ZrSnSSe3 (P3m1) by PBE+D3(BJ) -> lattice constant a 3.759 Å, lattice constant c 11.98 Å, density 5.425 g/cm³, mean distance to the nearest neighbour 2.661 Å, shortest distance from Se to its first shell of neighbours 2.707 Å, longest distance from Se to its first shell of neighbours 2.709 Å
HfSi2C3 (P3m1) by PET-MAD-S 1.6 (machine-learned potential) -> volume 12.2 Å³/atom
TaNb2C3 (P-6m2), on the lattice of TaNb2N3 by DFT (PBE) -> bulk modulus 348 GPa
ordered Sc0.8Ga0.2N (C2/m) by HSE06 hybrid DFT -> theoretical band gap 1.50 eV
ordered Hf0.2Zr0.8O2 (I4/mmm), -0.75% biaxial strain in the (001) plane by SevenNet-l3i5+D3(BJ) (machine-learned potential) -> volume 11.0 Å³/atom
CdHgSSe (P3m1) by DFT (PBEsol) (remark: doubtful) -> elastic constant C44 12.36 GPa, Poisson's ratio (Hill average) 0.378, longitudinal speed of sound in a polycrystal 3.380 km/s, transverse speed of sound in a polycrystal 1.495 km/s, elastic Debye temperature 167.7 K
WC2 (P6_222) by AM05 -> formation energy 1.17 eV/atom
GaAlP2 (P-4m2), +2% biaxial strain in the (001) plane by r2SCAN meta-GGA -> volume 20.8 Å³/atom
Ti3Co3Ge2Si (P-6) by DFT (PBEsol) -> density of states within about 0.2 eV of the Fermi level 0.776 states/eV per atom
ordered GaP0.5As0.5 (Pmn2_1), +2% biaxial strain in the (001) plane, other dimensions held by mBJ -> hole mass (harmonic mean over directions) 0.235 m_e
KCeIrO4 (I4mm) by SevenNet-l3i5 (machine-learned potential) -> formation energy -1.84 eV/atom
wurtzite aluminum antimonide (P6_3mc), -0.75% uniaxial strain along [0001] by r2SCAN meta-GGA -> lowest optical phonon at the zone centre (negative if imaginary) 49.31 cm⁻¹
Bi2YLuO6 (P3m1) by DFT (PBEsol) -> formation energy -2.44 eV/atom
Cs2TeI6 (Fm-3m) by DFT (PBEsol) -> lattice constant a 11.61 Å, density 4.905 g/cm³, mean distance to the nearest neighbour 3.193 Å [measured: a = 11.7 Å, density = 4.7 g/cm³ (cubic)]
thortveitite-type indium disilicate, -3% biaxial strain in the (100) plane by HSE06@PBE -> theoretical smallest direct gap 5.066 eV
Sb2SeTe2, sheet by HSEsol -> theoretical band gap 1.12 eV